Simulation summary

formula; symmetry; system; experiment; theory; result
Mo6Nb; R-3m; -; -; PET-OMat-S (machine-learned potential); lowest optical phonon at the zone centre (negative if imaginary) 166.2 cm⁻¹
cubic barium disilicide; -; uniaxial [001] strain of +1.5%, laterally clamped; -; vdW-DF3-opt2; lowest optical phonon at the zone centre (negative if imaginary) 54.66 cm⁻¹
antifluorite lithium oxide; -; sheared by +6.75% between the [001] and [110] axes; unstrained Li2O (Fm-3m): electronic permittivity = 2.68 (infrared reflectivity), refractive index = 1.64 (at 590 nm); r2SCAN+D3(BJ); "lowest optical phonon at the zone centre (negative if imaginary) 428.6 cm⁻¹; mean electronic relative permittivity 2.735; long-wavelength refractive index (mean over directions) 1.654"
Cu2GaSbSe4; I-42m; -; -; DFT-LDA; lowest optical phonon at the zone centre (negative if imaginary) 28.93 cm⁻¹
F3FrK2; P-3m1; uniaxial [0001] strain of +2.4%, laterally clamped; -; r2SCAN meta-GGA; "lowest optical phonon at the zone centre (negative if imaginary) 49.52 cm⁻¹; mean electronic relative permittivity 2.156; long-wavelength refractive index (mean over directions) 1.468; birefringence (extraordinary less ordinary index) -0.030"
Mg2O6SbY; R-3; constrained to the Mg2BiSbO6 lattice; -; DFT (PBEsol); "lowest optical phonon at the zone centre (negative if imaginary) 143.0 cm⁻¹; mean electronic relative permittivity 3.663; long-wavelength refractive index (mean over directions) 1.914; birefringence (extraordinary less ordinary index) 0.012"
TiNi3Zn2; P4/mmm; -; -; DFT (PBEsol); "lowest optical phonon at the zone centre (negative if imaginary) 109.0 cm⁻¹; resistivity from phonons at 300 K (in the basal plane) 22.95 μΩ cm; resistivity from phonons at 300 K (along c) 17.95 μΩ cm; electron-phonon coupling constant λ 0.425; electrons' mean free path at 300 K 5.908 nm"
O6Pb2TaZr; R3m; -; -; r2SCAN meta-GGA; lowest optical phonon at the zone centre (negative if imaginary) -48.06 cm⁻¹
MgS2Se2Zn3; Fmm2; -; -; PET-OMat-S (machine-learned potential); "lowest optical phonon at the zone centre (negative if imaginary) 78.31 cm⁻¹; mean lattice thermal conductivity at 300 K 10.82 W/(m K); mean lattice thermal conductivity at 300 K with a single isotope of each element 11.25 W/(m K)"
AuMgZn2; P4/mmm; -; -; SevenNet-0 (machine-learned potential); lowest optical phonon at the zone centre (negative if imaginary) 65.17 cm⁻¹
AlLu2Ni2; Immm; -; -; SevenNet-l3i5 (machine-learned potential); lowest optical phonon at the zone centre (negative if imaginary) 86.90 cm⁻¹
TaNb2N; Cmmm; on the lattice of TaCr2N; -; DFT (PBEsol); lowest optical phonon at the zone centre (negative if imaginary) 170.7 cm⁻¹
CoPt8; I4/mmm; at 5 GPa; -; DFT (PBEsol); lowest optical phonon at the zone centre (negative if imaginary) 96.72 cm⁻¹
TaNbCo4Al6; I4/mmm; -0.5% biaxial strain in the (100) plane; -; PET-OMAD-S (machine-learned potential); lowest optical phonon at the zone centre (negative if imaginary) 119.7 cm⁻¹
Hf2CoN; Cmcm; -; -; DFT (PBEsol); lowest optical phonon at the zone centre (negative if imaginary) 52.28 cm⁻¹
Au2CsO4Rb; Amm2; -; -; optPBE-vdW; lowest optical phonon at the zone centre (negative if imaginary) 53.14 cm⁻¹
Cd2MgS3; Immm; sheared by +4.5% between the [010] and [001] axes; -; DFT (PBEsol); "lowest optical phonon at the zone centre (negative if imaginary) 78.78 cm⁻¹; mean lattice thermal conductivity at 300 K 2.666 W/(m K); mean lattice thermal conductivity at 300 K with a single isotope of each element 2.676 W/(m K)"
lithium tungstate; Fd-3m; -; -; DFT (PBEsol); "lowest optical phonon at the zone centre (negative if imaginary) 95.12 cm⁻¹; mean lattice thermal conductivity at 300 K 1.760 W/(m K); mean lattice thermal conductivity at 300 K with a single isotope of each element 1.772 W/(m K)"
Ag2In2STe3; C2; at 1.5 GPa; -; r2SCAN meta-GGA; lowest optical phonon at the zone centre (negative if imaginary) 22.40 cm⁻¹
C3Nb3TiW2; R3; -; -; DFT (PBEsol); "lowest optical phonon at the zone centre (negative if imaginary) 143.8 cm⁻¹; resistivity from phonons at 300 K (in the basal plane) 25.08 μΩ cm; resistivity from phonons at 300 K (along c) 22.61 μΩ cm; electron-phonon coupling constant λ 0.303; electrons' mean free path at 300 K 7.576 nm"
BKNa2P2; I4/mmm; -; -; PET-OMat-S (machine-learned potential); lowest optical phonon at the zone centre (negative if imaginary) 50.48 cm⁻¹
LiScAuIn; F-43m; -; -; DFT (PBEsol); "lowest optical phonon at the zone centre (negative if imaginary) 132.5 cm⁻¹; birefringence (extraordinary less ordinary index) 0.000"
Al3In2P5; I-4m2; -; -; PET-MAD-S 1.6 (machine-learned potential); lowest optical phonon at the zone centre (negative if imaginary) 61.59 cm⁻¹
cesium germanium iodide; R3m; -; -; r2SCAN meta-GGA; lowest optical phonon at the zone centre (negative if imaginary) 25.91 cm⁻¹